With GGA-PBEsol, we obtain for orthorhombic WVO4 (space group Pnc2) a net magnetic moment of 0.3 μB per atom.

Calculations on trigonal SnPt3SSe7 (space group P3m1) (+1.6% biaxial strain in the (0001) plane) with PBE+D3(BJ) yield a lattice constant a of 3.831 Å, a lattice constant c of 19.83 Å, a density of 8.491 g/cm³, a mean distance to the nearest neighbour of 2.571 Å, a shortest distance from Se to its first shell of neighbours of 2.536 Å and a longest distance from Se to its first shell of neighbours of 2.727 Å.

Calculations on monoclinic WMo5N6 (space group C2/m) with GGA-PBEsol yield a formation energy of -0.6 eV per atom.

With GGA-PBE, we obtain for rhombohedral TiCu (space group R-3m) a volume of 15 Å³ per atom. Experiment gives TiCu (P4/mmm) a volume of 14.08 Å³/atom (diffraction).

Calculations on body-centered tetragonal In with r2SCAN meta-GGA yield a density of states within about 0.2 eV of the Fermi level of 0.462 states/eV per atom, an elastic constant C11 of 37.20 GPa, an elastic constant C12 of 41.87 GPa, an elastic constant C13 of 41.24 GPa, an elastic constant C33 of 36.91 GPa and an elastic constant C44 of 6.45 GPa. Experiment gives it a C11 of 44.5 GPa (single crystal, 293 K), a C12 of 39.5 GPa (single crystal, 293 K), a C13 of 40.5 GPa (single crystal, 293 K), a C33 of 45.15 GPa (tetragonal, single crystal, 300 K, adiabatic) and a C44 of 6.55 GPa (single crystal, 293 K).

With GGA-PBEsol, we obtain for PbSn9 (space group C2) (at 2 GPa) a density of 8.021 g/cm³, a mean distance to the nearest neighbour of 2.987 Å, a shortest distance from Sn to its first shell of neighbours of 2.961 Å, a longest distance from Sn to its first shell of neighbours of 3.191 Å and a change in volume of -3.396 %.

With GGA-PBEsol, we obtain for Ta2NbWRu4 (space group P4mm) (at 4 GPa) a volume of 15 Å³ per atom.

With GGA-PBE, we obtain for rhombohedral NaBiSSe (space group R3m) a shear modulus (Hill average) of 22.16 GPa, a Young's modulus (Hill average) of 55.49 GPa, an elastic constant C11 of 78.27 GPa, an elastic constant C12 of 23.52 GPa and an elastic constant C13 of 21.62 GPa.

With GGA-PBE, we obtain for monoclinic GeSi3C (space group Cm) a density of states within about 0.2 eV of the Fermi level of 0.044 states/eV per atom.

Calculations on cubic RuO2 (space group Fm-3m) with GGA-PBE (remark: doubtful: it includes the strain energy of another functional's geometry) yield an energy relative to the rutile structure of 207.4 meV/atom.

With GGA-PBEsol, we obtain for monoclinic ordered Si0.5Ge2.5P4 (space group Pm) a mean distance from the P site to its 3 nearest neighbours of 2.333 Å.

Calculations on In3GaAs4 (space group Amm2) with GGA-PBEsol yield a computed band gap of 0.0 eV. Measurements on In0.75Ga0.25As (alloy, F-43m) find a band gap of 0.57 eV (12 K, band-to-band photoluminescence peak).

Calculations on 14H-SiC (space group P3m1) (-1.6% biaxial strain in the (0001) plane) with Tersoff (force field) yield an energy relative to the unstrained cell of 10.18 meV/atom and a mean in-plane stress, positive in tension of -10.41 GPa.

With vdW-DF-cx, we obtain for tetragonal TiCoCuAl (space group P4mm) (+1.6% biaxial strain in the (001) plane) a computed band gap of 0.0 eV.

Calculations on BaAl2B2O7 (space group R32) with r2SCAN meta-GGA yield a mean electron effective mass of 0.54 electron masses.

Calculations on gamma-Ni with GGA-PBE yield a net magnetic moment of 0.6 μB per atom. In the lab, it shows a saturation moment per atom of 0.616 μB.

With GGA-PBEsol, we obtain for ScGaAl2N4 (space group Pm) (+4.5% biaxial strain in the (010) plane) (remark: doubtful) a hole mass (harmonic mean over directions) of 1.267 m_e.

Calculations on monoclinic WPtS2Se2 (space group C2/m) with rVV10 yield a computed band gap of 0.0 eV.

Calculations on NiAs-type MnSb (space group P6_3/mmc) with GGA-PBE yield a density of states within about 0.2 eV of the Fermi level of 0.605 states/eV per atom, a spin polarisation near the Fermi level of -6.64 % and a largest spin moment on one atom of 3.222 μB. Experiment gives MnSb (P63/mmc) an ordered moment of 3.3 μB (NiAs type, powder, for Mn, 293 K, magnetic form factor extrapolated to zero scattering vector, neutron diffraction).

Calculations on SnGeSTe (space group Cm) (-2% uniaxial strain along [010]) with PBE0@PBE yield a computed band gap of 1.1 eV.

With r2SCAN+D3(BJ), we obtain for hexagonal ordered W0.5Mo0.5SeTe (space group P-6m2) (-0.75% biaxial strain in the (0001) plane) a mean electron effective mass of 0.66 electron masses.

With rev-vdW-DF2, we obtain for trigonal ordered WS0.25Se1.75 (space group P3m1) (+2.4% biaxial strain in the (0001) plane) a volume of 21 Å³ per atom.

Calculations on tetragonal LuYAl2O6 (space group P4/mmm) (at 16 GPa) with WC yield a computed smallest direct gap of 3.628 eV.

With DFT-LDA, we obtain for tetragonal Pt4BC (space group I4/mmm) a density of states within about 0.2 eV of the Fermi level of 0.315 states/eV per atom.